Simulation summary

Crystal	Symmetry	System	observed	Method	Remark	Result
AsCV₂ MAX phase	-	-	Debye temperature 444 K (211 MAX phase, calorimetric)	optB86b-vdW	-	vL 7.46 km/s; S-wave velocity VS 4.26 km/s; Debye temperature θD 615 K
alpha-tungsten hexachloride	-	-	-	PBE+U	-	computed bandgap energy 2.1 eV
holmium diboride (HoB₂)	P6/mmm	-	volume 11.85 Å³/atom (diffraction)	LAK	-	cell volume per atom 12 Å3/atom
cubic boron arsenide	F4̄3m	-	highest zone-centre phonon 698 cm⁻¹ (zinc blende, single crystal, 294 K, Raman spectroscopy)	HSEsol	without LO-TO splitting	maximum zone-center phonon frequency (no LO-TO splitting) 726 cm^-1
wurtzite BeO	P63mc	-	refractive index 1.719 (hexagonal, 293 K), size of the birefringence 0.015 (bromellite, at 589 nm)	r2SCAN0	of the electrons alone, at long wavelengths	refractive index n 1.69; birefringence δ 0.0147
potassium metaborate (KBO₂)	R3̄c	on the r2SCAN structure	formation enthalpy -994.96 kJ/mol, or -2.578 eV/atom (298 K)	RPA	-	enthalpy of formation -2.5 eV per atom
cadmium chloride (CdCl₂)	R3̄m	on the r2SCAN+rVV10 structure	band gap 6.4 eV (single crystal, near-normal-incidence reflectance)	G0W0@r2SCAN	-	computed direct band gap 6.19 eV
cerium tetraboride (CeB₄)	P4/mbm	-	-	r²SCAN	-	spin magnetic moment μS on the cerium atom 0.22 Bohr magnetons
(NH4)6Sb4(SO4)3F12	P3	-	-	r2SCANh	-	computed bandgap energy 5.4 eV
cesium silver bismuth bromide double perovskite	-	-	Young's modulus 22.6 GPa, C11 44.5 GPa (by inelastic x-ray scattering, on a single crystal), C12 17.63 GPa (single crystal, inelastic X-ray scattering)	LAK	-	isotropic shear modulus 8.76 GPa; polycrystalline elastic modulus E 23.5 GPa; ν_iso 0.342; C11 42.1 GPa; C12 16.2 GPa; C13 16.2 GPa
skutterudite cobalt triarsenide	Im3̄	-	bulk modulus 101 GPa (skutterudite)	r2SCAN+D3	-	bulk modulus B 129 GPa
Nb3Se5Cl7	P21/m	-	volume 24.81 Å³/atom (diffraction)	LAK	-	cell volume per atom 27 Å3/atom
zircon-type ytterbium phosphate	-	-	-	r²SCAN	in its own antiferromagnetic order	magnetization M 0.0 Bohr magnetons per atom
monoclinic zirconium dioxide	-	-	-	PBE0	-	C33 286 GPa; C44 87.7 GPa; C66 130 GPa
CdCeCsSe₃	Cmcm	-	-	rVV10	in its own antiferromagnetic order	magnetization M 0.0 Bohr magnetons per atom
Al	Fm-3m	-	volume 16.41 Å³/atom (diffraction)	vdW-DF3-opt2	-	cell volume per atom 16 Å3/atom